Simulation summary

When the (210) surface of SiPF7 (P213) is calculated with r2SCAN, the ionization energy is 8.07 eV. When cubic HfF3 (Pm-3m) is calculated with r2SCAN+rVV10, the magnetic moment is 0.23 Bohr magnetons per atom. We ran r2SCAN with independent particles and HSE06's gap, at 470 nm on orthorhombic TaLiCs2O4 (Pca21) (gap: HSE06, wavelength: 470, thickness: 500) and found that its index of refraction at λ = 470 nm (if hν is below the direct bandgap) is 1.81 and its birefringence at 470 nm (if below the direct band gap) is 0.002. We ran r2SCAN on cubic Al7ZnIr8 (Pm-3m) and found that its incompressibility is 252 GPa. When monoclinic ordered CdGeAs0.5P1.5 (C2) (start: HSE06) is calculated with G0W0 from HSE06 (with r2SCAN's spin-orbit coupling added), the smallest direct quasiparticle gap from G0W0 on top of HSE06, including SOC is 1.49 eV and the difference between the lowest direct and fundamental band gaps (E_dir − E_g) from G₀W₀ on top of HSE06, including SOC is 0.00 eV. When monoclinic PtTl2I6 (P21/c) is calculated with r2SCAN+rVV10, the ρ is 7.00 g/cm³, the energy relative to competing phases is -40 meV per atom and the E_coh is 2.63 eV per atom. We ran r2SCAN on orthorhombic Nb19Ge5 (Pmmm) and found that its enthalpy of formation is -0.29 eV per atom. When rhombohedral Y3CaO2N2(01-18) (R-3m) is calculated with r2SCAN, the specific surface energy is 1.08 J/m². When rhombohedral IrRe3Si4 (R3) is calculated with r2SCAN, the ρ is 13.22 g/cm³, the energy relative to competing phases is 68 meV per atom, the E_coh is 6.43 eV per atom and the density of states at the Fermi level is 0.43 per eV per atom. When rhombohedral Re2CrBa4LiO12 (R-3m) is calculated with r2SCAN+U, the calculated band gap is 0.00 eV. When rhombohedral Gd4Ba3O9 (R32) is calculated with r2SCAN, the enthalpy of formation is -3.36 eV per atom. We ran r2SCAN+rVV10 on monoclinic ordered Hf0.5Zr0.5Br4 (C2) and found that its magnetic moment is 0.00 Bohr magnetons per atom. We ran r2SCAN on rhombohedral Sc2Zn2O5 (R3m) and found that its phononic thermal conductivity κ_ph parallel to the crystallographic a axis at 300 K from the BTE at the r2SCAN level is 11.86 W/m·K, its component of the lattice thermal conductivity tensor along b at 300 K (DFT-r2SCAN, BTE) is 11.86 W/m·K, its r2SCAN BTE lattice thermal conductivity along c at 300 K is 8.16 W/m·K, its MFP below which phonons contribute 50% of κ_lat at 300 K (r²SCAN, BTE) is 32.8 nm, its isotropic average of the lattice thermal conductivity tensor at 300 K without isotopic disorder (phonon Boltzmann equation, r2SCAN meta-GGA) is 10.81 W/m·K and its four-phonon contribution to the total scattering rate of heat-carrying phonons at 300 K (BTE, r2SCAN) is 8.2 %. We ran PBEsol on Cu3TeSe2 (Imm2) and found that its enthalpy of formation is -0.07 eV per atom. When Mn2Ni8Ga4AlSi (R-3m) is calculated with r2SCAN, the incompressibility is 169 GPa. We ran r2SCAN on hexagonal TaB2 and found that its spin polarization of the current (negative for minority spin) is 0.00 %, its lowest Drude plasma frequency in any crystal direction is 9.35 eV, its max. eigenvalue of the ω_p tensor is 9.64 eV, its resistivity–MFP product is 5.8 10⁻¹⁶ Ω m², its ρλ figure of merit along the optimum axis is 5.6 10⁻¹⁶ Ω m² and its ρ × λ (worst-case axis) is 5.9 10⁻¹⁶ Ω m². We ran r2SCAN with the coupling to phonons on tetragonal Zn2Ni4CoSi8 (I4/m) (spin-orbit: if heavy) and found that its γ (r2SCAN, with SOC correction if any) is 15.67 mJ/(mol K²). When monoclinic TiHf2O6 (C2/c) is calculated with r2SCAN, the magnetic moment is 0.00 Bohr magnetons per atom. When MgMo2O4 (Fd-3m) is calculated with r2SCANh, the calculated minimum direct band gap is 2.49 eV, the ρ is 5.70 g/cm³ and the energy relative to competing phases is 119 meV per atom. When cubic Cu3CsS3 (Pm-3n) is calculated with r2SCAN, the calculated band gap is 0.00 eV. When In2GaAsSe3 (P3m1) is calculated with r2SCAN, the calculated Kane energy E_P of the lowest direct interband transition is 0.19 eV. We ran r2SCAN on hexagonal TaScN2(10-14) (P63/mmc) and found that its specific surface energy is 2.89 J/m². When orthorhombic V2TiO6 (Pnnm) is calculated with r2SCAN+U, the lowest optical phonon frequency at Γ is 26 cm⁻¹. When monoclinic SnGaIn2Ni2O8 (Cm) is calculated with r2SCAN, the enthalpy of formation is -1.56 eV per atom. When tetragonal Mo3Ta3N4 (P4mm) is calculated with r2SCAN, the incompressibility is 331 GPa. When cubic BeNi7 (Fm-3m) is calculated with r2SCAN, the V/N is 10.2 Å³ per atom. When tetragonal ordered BeTe0.8Se0.2 (I-4m2) is calculated with r2SCAN+rVV10, the V/N is 21.3 Å³ per atom. We ran r2SCAN on Ba4Bi2Cd2O10(O2) (Cm) and found that its magnetic moment is 0.00 Bohr magnetons per atom. When Li2Zr2N3 (R-3m) is calculated with r2SCAN+rVV10, from the optical spectrum, the free-carrier plasma energy is 3.96 eV. We ran r2SCAN on tetragonal IrNb6Si (P-4m2) and found that its enthalpy of formation is -0.45 eV per atom. When rhombohedral KCsCl (R3m) (spin-orbit: if heavy) is calculated with r2SCAN, the smallest principal value of the phonon-limited resistivity tensor at 300 K is 10.72 μΩ·cm, the ρ_max/ρ_min over crystal directions is 96.31, the phonon-limited resistivity at 77 K from the Ziman formula (r2SCAN, including any spin-orbit correction) is 3.53 μΩ·cm, the d ln ρ_e-ph/dT at T = 300 K (r2SCAN, SOC-corrected where applicable) is 0.341 % per K, the r2SCAN Drude scattering time τ of electrons at 300 K, including any SOC correction is 64.2 fs and the unscreened plasma frequency (r2SCAN, spin-orbit corrected where applicable) is 2.18 eV. We ran Boltzmann equation in the hybrid HSE06 on monoclinic ordered In0.25Ga0.75N (Cm) and found that its proportion of lattice thermal conductivity due to interband phonon tunnelling at 300 K (Boltzmann transport, HSE06) is 0.00 %, its κ_ph anisotropy ratio (max/min, 300 K, HSE06-BTE) is 1.38, its smallest principal value of the HSE06 BTE lattice thermal conductivity tensor at 300 K is 72.11 W/m·K, its average fractional linewidth Γ/ω at T = 300 K from the HSE06 phonon BTE is 0.30 %, its orientationally averaged κ_ph at T = 300 K from the BTE with HSE06 force constants is 84.12 W/m·K and its HSE06 mean lattice thermal conductivity κ_lat at 300 K including boundary scattering in 20 nm grains is 10.9 W/m·K. Experiment gives In0.25Ga0.75N (alloy, P63mc) a thermal conductivity of 2.8 W/(m K) (film, 608 nm, 295 K, time-domain thermoreflectance).